Computed values

* IrLi2Mg (I4/mmm): PET-MAD-S 1.6 (machine-learned potential) cell volume per atom 14.4 Å³ per atom
* BaRh2Sb2 (I4/mmm), cell parameters taken from BaRh2As2: DFT-r2SCAN density of states within about 0.2 eV of the Fermi energy 0.463 states/eV per atom
* BrC3N (P2_1/m), at 3 GPa: r2SCAN+D3(BJ) (remark: doubtful) direction-averaged hole mass m_h (harmonic mean) 1.063 mₑ
* CaMn2P2 (I4/mmm): TM magnetization M 0.50 μB per atom
* HfSi4TaW2 (Pmmm): r2SCAN+SOC formation energy per atom -0.04 eV atom⁻¹
* CaIn2Se4 (P-42m): PET-OMat-S (machine-learned potential) Hill-averaged shear modulus G_H 5.32 GPa, isotropic Young's modulus in the Voigt–Reuss–Hill (VRH) scheme 14.89 GPa, elastic constant C11 34.14 GPa, elastic constant C12 29.52 GPa, elastic constant C13 16.61 GPa, elastic constant C33 32.37 GPa
* PbSnO3 (lead metastannate) (R-3): DFT-r2SCAN elastic constant C33 14.86 GPa, elastic constant C44 14.22 GPa, Poisson's ratio (Hill) 0.237, longitudinal sound speed in the polycrystalline material 3.039 km/s, aggregate shear-wave velocity V_S 1.784 km/s, Debye temperature from elastic constants 228.2 K
* Ba2CoCu2O2Se2 (I4/mmm): DFT-PBEsol magnetization M 0.23 μB per atom
* TaVW6 (Cmmm): DFT-PBEsol formation energy per atom -0.08 eV atom⁻¹
* fcc columbium: GFN1-xTB (tight binding) cell volume per atom 19.2 Å³ per atom [lab value: Nb (Im-3m): volume 18.07 Å³/atom (diffraction)]
* AsTeU (P4/nmm), biaxially strained by +3% in the (001) plane: DFT-PBEsol lattice parameter along the a axis 4.194 Å, unit-cell edge length c 8.329 Å, mass per unit volume 9.988 g/cc, average nearest-neighbor distance 3.003 Å, shortest As–neighbor distance in the first coordination shell 2.942 Å, distance from arsenic to the furthest atom in its first coordination sphere 2.965 Å [lab value: unstrained AsTeU (UGeTe type, I4/mmm): density 9.836 g/cm³ (X-ray diffraction); unstrained AsTeU (P4/nmm): a = 4.167, c = 8.764 Å (diffraction)]
* CoNiTaTi (F-43m): DFT-PBEsol elastic constant C12 202.6 GPa, elastic constant C44 36.57 GPa, max. atomic spin moment m_s 0.759 Bohr magnetons, Poisson's ratio (Hill) 0.471, longitudinal sound speed in the polycrystalline material 4.528 km/s, aggregate shear-wave velocity V_S 1.058 km/s